Task: estimate the HSE06+D3 result for alpha-P4S3 (Pnma).
Answer: formation energy -0.12 eV/atom
In the lab, it shows a formation enthalpy of -154.4 kJ/mol (orthorhombic, 298 K).

Q: What does RPBE give for Lu5Ge3 (P63/mcm, No. 193)?
A: The formation energy is -0.74 eV/atom.
In experiments on it, the formation enthalpy is -745 kJ/mol, or -0.965 eV per atom (give or take 0.023, at 298 K).

Q: What does r2SCAN0 give for B1 zirconium(III) nitride?
A: The formation energy is -1.95 eV/atom.
Measurements on it find a formation enthalpy of -1.89 eV/atom (298 K).

Task: estimate the OFR2 result for wurtzite-derived Zn2PN3.
Answer: formation energy -0.48 eV/atom

Task: estimate the AM05 result for 2H-tungsten(IV) selenide (remark: it relaxed far from the starting structure).
Answer: formation energy -0.59 eV/atom
Experiment gives it a formation enthalpy of -185.5 kJ/mol, or -0.6409 eV/atom (powder, 298.15 K, fluorine combustion calorimetry).

Q: What does revTPSS give for CrF3 (R-3c)?
A: The formation energy is -2.64 eV/atom.
As measured, it has a formation enthalpy of -1159 kJ/mol (298 K).

Q: What does PBE0 give for fluorite-type lutetium dihydride (Fm-3m, No. 225)?
A: The formation energy is -0.72 eV/atom.
Experiment gives LuH2 (Fm-3m) a formation enthalpy of -208 kJ/mol.

Task: estimate the LAK result for K3Ta2AsS11 (Cc, No. 9).
Answer: formation energy -1.00 eV/atom

Q: What does revTPSS give for CsYZnSe3 (Cmcm, No. 63)?
A: The formation energy is -1.49 eV/atom.

Q: What does RPBE give for benitoite (BaTiSi3O9)?
A: The formation energy is -2.78 eV/atom.

Q: What does LAK give for beta-plumbic oxide?
A: The formation energy is -0.94 eV/atom.
Experiment gives PbO2 (P42/mnm) a formation enthalpy of -66.12 kcal/mol, or -0.9557 eV/atom (β, 298 K).

Task: estimate the rVV10 result for ZrSiO4 (I41/amd).
Answer: formation energy -3.30 eV/atom
As measured, ZrSiO4 (I41/amd) has a formation enthalpy of -2033.4 kJ/mol, or -3.5125 eV/atom (zircon, 298 K).